Simulation summary

L12 CuAu<sub>3</sub>, uniaxially strained by +2% along [001], zero transverse strain; DFT-LDA (remark: doubtful); DOS within ~0.2 eV of E<sub>F</sub> 0.316 states/eV per atom
Al<sub>3</sub>In<sub>2</sub>NSb<sub>4</sub> [R3m, rhombohedral]; PET-MAD-S 1.6 (machine-learned potential); volume 27.4 A^3/atom
Al<sub>8</sub>Cu<sub>3</sub>Rh [C2, monoclinic]; DFT (PBEsol) (remark: doubtful: it includes the strain energy of another functional's geometry); E<sub>f</sub> -0.30 eV per atom
Ga<sub>3</sub>ScO<sub>6</sub> [Cm, monoclinic], (001)-plane biaxial strain: +1.6%; DFT (PBEsol); elastic strain energy 3.133 meV atom⁻¹; ⟨σ<sub>∥</sub>⟩ (tension positive) 2.941 GPa
Li2CuSb [F-43m]; PBEsol0; calculated energy gap 1.45 eV
ordered PbHf<sub>0.5</sub>Ti<sub>0.5</sub>O<sub>3</sub> [Pmm2, orthorhombic], (100)-plane biaxial strain: -1%; DFT (PBE); calculated energy gap 2.37 eV
GaInTe<sub>3</sub> [R32, rhombohedral]; r²SCAN+SOC; volume 30.5 A^3/atom
Al<sub>2</sub>InP<sub>3</sub> [P3m1, trigonal]; PBEsol+D3; hole effective mass (harmonic mean over directions) 0.300 mₑ
HfZrW4 [F-43m], +4.5% biaxial strain in the (001) plane; DFT (PBE); volume 19.4 A^3/atom
Ni<sub>4</sub>PtFe [P3m1, trigonal], (0001)-plane biaxial strain: +1%; DFT (PBE); DOS within ~0.2 eV of E<sub>F</sub> 1.425 states/eV per atom; spin polarisation of the electronic states near the Fermi level -74.96 %; maximum local spin moment 2.612 Bohr magnetons
PbSi<sub>3</sub>C<sub>4</sub> [P3m1, trigonal]; GFN1-xTB (tight binding); electron band mass 0.54 mₑ
SnTiS<sub>4</sub> [I-4, tetragonal]; DFT-LDA; length of lattice vector a 5.275 Å; c lattice constant 10.19 Å; ρ 3.455 g cm⁻³; mean NN distance 2.272 Å; shortest S–neighbor distance in the first coordination shell 2.246 Å; distance from sulfur to the furthest atom in its first coordination sphere 2.403 Å
NbO2 [P63/mmc]; PBE+D3(BJ); DOS within ~0.2 eV of E<sub>F</sub> 0.774 states/eV per atom
calcium metaplumbate (CaPbO<sub>3</sub>) [Pm-3m, cubic]; DFT (PBE); volume 15.3 A^3/atom
Ga<sub>8</sub>ScCa [C2/m, monoclinic]; PET-OMat-S (machine-learned potential); volume 19.9 A^3/atom
ordered KCdP<sub>0.5</sub>Sb<sub>0.5</sub> [P3m1, trigonal]; PET-MAD-S 1.6 (machine-learned potential); bulk modulus B 22 GPa
Ni<sub>2</sub>Pt<sub>3</sub>Co<sub>5</sub> [P2/m, monoclinic]; DFT (PBE); net magnetic moment μ 1.12 μ_B/atom
HfTiGe2Si2 [C2], +1.6% uniaxial strain along [001]; DFT (PBE); DOS within ~0.2 eV of E<sub>F</sub> 0.360 states/eV per atom; elastic strain energy 3.379 meV atom⁻¹; uniaxial tensile stress (negative in compression) 4.145 GPa
ordered CaZr<sub>0.5</sub>Ti<sub>0.5</sub>O<sub>3</sub> [P4/mmm, tetragonal]; DFT (PBE) (remark: doubtful: it includes the strain energy of another functional's geometry); E<sub>f</sub> -3.07 eV per atom
γ-MoC [P-6m2], +0.5% uniaxial strain along [0001]; DFT (PBE) (remark: without LO-TO splitting); highest Γ-point phonon frequency 587 cm⁻¹
In2SeS [P-6m2]; PBE+D3 (remark: without LO-TO splitting); highest Γ-point phonon frequency 269 cm⁻¹
HfTaB2 [P4/mmm]; TPSS; E<sub>f</sub> -0.57 eV per atom
nickel disilicide (NiSi<sub>2</sub>) [Fm-3m, cubic], under uniaxial strain of +1.2% in the [001] direction; DFT (PBE); calculated energy gap 0.00 eV
ordered BiSbSe<sub>1.5</sub>Te<sub>1.5</sub> [Cm, monoclinic], (001)-plane biaxial strain: +1.5%; PET-MAD-S 1.6+D3(BJ) (machine-learned potential); elastic strain energy 1.901 meV atom⁻¹; ⟨σ<sub>∥</sub>⟩ (tension positive) 0.646 GPa
1T-PtSe2 [P-3m1], +2% uniaxial strain along [0001]; DFT-LDA; volume 19.4 A^3/atom; vs observed: unstrained PtSe2 (P-3m1): volume = 20.18 Å³/atom (diffraction)
3R-WS2 [R3m]; DFT-LDA; volume 16.9 A^3/atom; vs observed: volume = 17.74 Å³/atom (diffraction)
magnesium germanium nitride (MgGeN<sub>2</sub>) [P3m1, trigonal]; PBE0; calculated minimum vertical band gap 2.064 eV; vs observed: MgGeN2 (Pna21): band gap = 4.28 eV (film, optical transmittance)
hcp Al [P63/mmc]; r²SCAN+rVV10; Debye temperature (elastic) 439.3 K; vs observed: Al (phase not stated): Debye temperature = 398 K (32.4 K, calorimetric, from T^3 law at one temperature)
Bi<sub>3</sub>Sr<sub>2</sub>Na<sub>5</sub> [I4/mmm, tetragonal]; DFT (PBEsol); E<sub>f</sub> -0.51 eV per atom
lead metastannate (PbSnO<sub>3</sub>) [Amm2, orthorhombic]; DFT (PBE); length of lattice vector a 4.119 Å; b-axis length 5.851 Å; c lattice constant 5.910 Å; ρ 8.718 g cm⁻³; mean NN distance 2.121 Å; shortest Pb–neighbor distance in the first coordination shell 2.408 Å; vs observed: PbSnO3 (phase not stated): density = 8.1 g/cm³
beta′-AgZn [Pm-3m]; optB88-vdW; DOS within ~0.2 eV of E<sub>F</sub> 0.254 states/eV per atom; average Fermi velocity 14.61 10⁵ m/s; Hill shear modulus 19.18 GPa; VRH-averaged elastic modulus E 53.62 GPa; elastic stiffness constant C<sub>11</sub> 91.90 GPa; elastic stiffness constant C<sub>12</sub> 85.04 GPa; vs observed: C11 = 101.9 GPa (ultrasonic pulse-echo data of Matsuo 1980)
Bi<sub>4</sub>AgCo [P2<sub>1</sub>/c, monoclinic]; vdW-DF-cx; volume 25.6 A^3/atom